Simulation summary

| Crystal | Symmetry | System | lab value | Theory | Volume [Å³ per atom] |
|---|---|---|---|---|---|
| RbVWBr6 | P312, trigonal | - | - | r²SCAN+U+rVV10 | 33.6 |
| OH2I2 | P2_1, monoclinic | - | - | r²SCAN+D4 | 23.5 |
| LaGa2Ge2 | I4/mmm, tetragonal | ISPIN = 1 | - | r2SCAN meta-GGA | 21.4 |
| CuI | P4/nmm | - | CuI (F-43m): volume 29.08 Å³/atom (diffraction) | r²SCAN+rVV10 | 26.1 |
| GdGaAl | P6_3/mmc, hexagonal | - | - | r2SCAN meta-GGA | 21.8 |
| Mg2NiMn3O8 | P-1, triclinic | - | - | r2SCAN meta-GGA | 10.4 |
| LuHfHO3 | P21 | - | - | DFT (PBE) | 11.8 |
| MgOsN2 | I-42d, tetragonal | ISPIN = 1 | - | r2SCAN meta-GGA | 12.5 |
| Mn7Be4Si10 | I4/mmm, tetragonal | - | - | DFT (PBEsol) | 10.5 |
| BaIr2B2 | I4/mmm, tetragonal | - | - | r2SCAN meta-GGA | 17.8 |
| Co3H | P6_3/mmc, hexagonal | - | - | r2SCAN meta-GGA | 8.5 |
| KLu2AuO4 | P-3m1, trigonal | - | - | r2SCAN meta-GGA | 15.4 |
| LiCrPO4 | Pnma | - | - | HSE06 hybrid DFT | 10.7 |
| K2MnOF4 | P4/mmm, tetragonal | - | - | r²SCANh | 15.6 |
| CsKAs2O6 | P2_1, monoclinic | - | - | r2SCAN meta-GGA | 19.5 |
| Fe2SiO4 (iron orthosilicate) | Imm2, orthorhombic | - | Fe2SiO4 (Pnma): volume 11.01 Å³/atom (diffraction) | r2SCAN meta-GGA | 9.8 |
| In2CrWO6 | R-3 | - | - | r2SCAN meta-GGA | 11.9 |
| HgNi(CN)2 | C2, monoclinic | - | - | r²SCAN+rVV10 | 14.2 |
| CuFe3O5 | C2/m | - | - | r²SCAN+rVV10 | 11.1 |
| WIrB6 | P3m1, trigonal | ISPIN = 1 | - | r2SCAN meta-GGA | 8.7 |
| CeIn6Ga | Fm-3m | - | - | r2SCAN meta-GGA | 25.5 |
| Cu2CoMnS4 | I-42m, tetragonal | - | - | r2SCAN meta-GGA | 18.1 |
| PaSe2Cl | Pm, monoclinic | - | - | optB86b-vdW | 25.2 |
| MnBr (manganese monobromide) | C2/m, monoclinic | - | - | r²SCAN+U | 27.0 |